Computed values

formula & space group & case & experiment & functional & remark & result \\
\hline
Ga1 In1 O8 Sb2 & P-1 & - & - & HSE06 hybrid DFT & - & direction-averaged hole mass mh (harmonic mean) 1.427 m₀; Voigt–Reuss–Hill shear modulus 100.6 GPa; Hill-averaged Young's modulus 258.2 GPa; ω_max(Γ) of the simulation cell 805.1 1/cm; mixing energy relative to GaSbO4 and InSbO4 in the P21/c structure 14.73 meV atom⁻¹; Hill-averaged Poisson ratio 0.283 \\
As2 Ca1 Mn2 & P-3m1 & biaxial ε∥ = +2%, (0001) plane & - & DFT (PBEsol) & not the ground state & DOS near EF (about ±0.2 eV) 0.714 states/eV per atom; degree of spin polarisation around EF -6.77 %; maximum atom-resolved spin moment 2.353 μB; E_strain 6.902 meV atom⁻¹; half-trace of the in-plane stress tensor (compression negative) 2.742 GPa \\
YCuAu2 & I4/mmm & - & - & r2SCAN meta-GGA & - & formation energy -0.5 eV/atom \\
Hf1 O6 Zr2 & Cm & - & - & r2SCAN meta-GGA & - & volume per atom 14 A^3/atom \\
B2 ScAl & Pm-3m & - & - & r2SCAN meta-GGA & - & DOS near EF (about ±0.4 eV) 0.463 states/eV per atom; Voigt–Reuss–Hill shear modulus 47.60 GPa; Hill-averaged Young's modulus 119.7 GPa; elastic stiffness coefficient c11 101.4 GPa; elastic stiffness coefficient c12 72.36 GPa; elastic stiffness coefficient c44 99.45 GPa \\
Bi1 Br1 Te1 & P21/m & - & - & r2SCAN+D3(BJ) & - & volume per atom 36 A^3/atom \\
Cu1 Hf1 In1 Ni1 & F-43m & biaxial ε∥ = -3%, (001) plane & - & DFT (PBEsol) & without LO-TO splitting & top zone-centre optical mode 196 1/cm \\
Cu2 Mg1 Sc1 & P4/mmm & - & - & DFT-LDA & - & volume per atom 15 A^3/atom \\
Ba2 S1 Te1 & R-3m & - & - & HSE06 hybrid DFT & - & volume per atom 38 A^3/atom \\
Ag1 Pt2 Zn1 & P4/mmm & pressure: 6 GPa & - & AM05 & - & volume per atom 14 A^3/atom \\
Zn2SiO4-II & - & - & Zn2SiO4 (R-3): volume = 12.42 Å³/atom (diffraction) & HSE06 hybrid DFT & - & volume per atom 11 A^3/atom \\
P2Te2S & R-3m & - & - & r2SCAN+D3(BJ) & - & volume per atom 23 A^3/atom \\
Ru4 Ti3 Zr1 & Pmmm & - & - & DFT (PBEsol) & without LO-TO splitting & top zone-centre optical mode 287 1/cm \\
La1 Li1 O1 S1 & P4/nmm & - & - & AM05 & - & volume per atom 17 A^3/atom \\
HfPtSSe3 & P3m1 & - & - & optB88-vdW & - & calculated direct band gap 0.986 eV \\
Pb4 Se5 Te1 Zn2 & P-3m1 & - & - & DFT-LDA & - & DOS near EF (about ±0.4 eV) 0.100 states/eV per atom \\
Ag1 Al2 Cu5 & P4/mmm & - & - & r2SCAN meta-GGA & - & volume per atom 13 A^3/atom \\
Bi3 Hf1 Hg1 La1 & P21/m & - & - & r2SCAN+D3(BJ) & - & volume per atom 29 A^3/atom \\
Ag3 Cu1 Nb2 & P-6m2 & - & - & MACE-MPA-0 (machine-learned potential) & - & formation energy 0.3 eV/atom \\
ZnGa2SiAs4 & I-42m & +1% biaxial strain in the (100) plane & - & r2SCAN meta-GGA & - & minimum optical phonon frequency ω_min at the Γ point (imaginary modes negative) 82.56 1/cm \\
Mg2 Y1 Zn3 & P4/mmm & - & - & PET-MAD-S 1.6 (machine-learned potential) & - & formation energy -0.2 eV/atom \\
Ac4 Br4 S3 Se1 & I-42m & - & - & r2SCAN meta-GGA & - & electron effective mass 0.61 m₀ \\
As1 Cd2 N3 Si2 & C2 & - & - & DFT (PBEsol) & - & average distance between As and its 4 nearest neighbours 2.442 angstrom; average distance between N and its 4 nearest neighbours 2.073 angstrom \\
Cu6 Ti2 W1 & P6/mmm & - & - & HSE06 hybrid DFT & - & DOS near EF (about ±0.2 eV) 0.278 states/eV per atom \\
M'-YTaO4 & P2/c & +4.5% shear deformation between [010] and [100] & - & HSE06 hybrid DFT & - & mean nearest-neighbour (NN) spacing 1.969 angstrom; shortest Ta–neighbor distance in the first coordination shell 1.862 angstrom; first-shell Ta bond distance (max.) 2.240 angstrom \\
Cr1 Mn1 Nb2 & Fm-3m & [001] axis strained uniaxially by +2% & - & HISS & - & DOS near EF (about ±0.2 eV) 0.500 states/eV per atom; average vF 5.858 10⁵ m/s; E_strain 7.094 meV atom⁻¹; uniaxial stress (+ tensile, − compressive) 7.840 GPa \\
MgCdSTe & Pmm2 & - & - & HSE06 hybrid DFT & - & calculated direct band gap 1.928 eV \\
Hg1 Mg4 S1 Se4 & R3m & - & - & r2SCAN+rVV10 & - & calculated direct band gap 1.252 eV \\
Ta2V & I4/mmm & - & - & PET-OMAD-S (machine-learned potential) & - & elastic stiffness coefficient c44 24.74 GPa; Hill-averaged Poisson ratio 0.414; isotropic aggregate VP 3.898 km/s; transverse acoustic velocity vT in polycrystalline form 1.490 km/s; Debye characteristic temperature from elastic data 199.2 K \\
Cs1 P1 Zn1 & P-6m2 & - & - & r2SCAN meta-GGA & - & volume per atom 28 A^3/atom \\
Cu2CrScO4 & C2/m & - & - & HSE06 hybrid DFT & - & maximum atom-resolved spin moment 2.892 μB \\
LaNiAuGa & R3m & - & - & DFT (PBEsol) & - & elastic stiffness coefficient c13 74.37 GPa; elastic stiffness coefficient c33 114.1 GPa; elastic stiffness coefficient c44 25.04 GPa; Hill-averaged Poisson ratio 0.367; isotropic aggregate VP 3.677 km/s; transverse acoustic velocity vT in polycrystalline form 1.687 km/s \\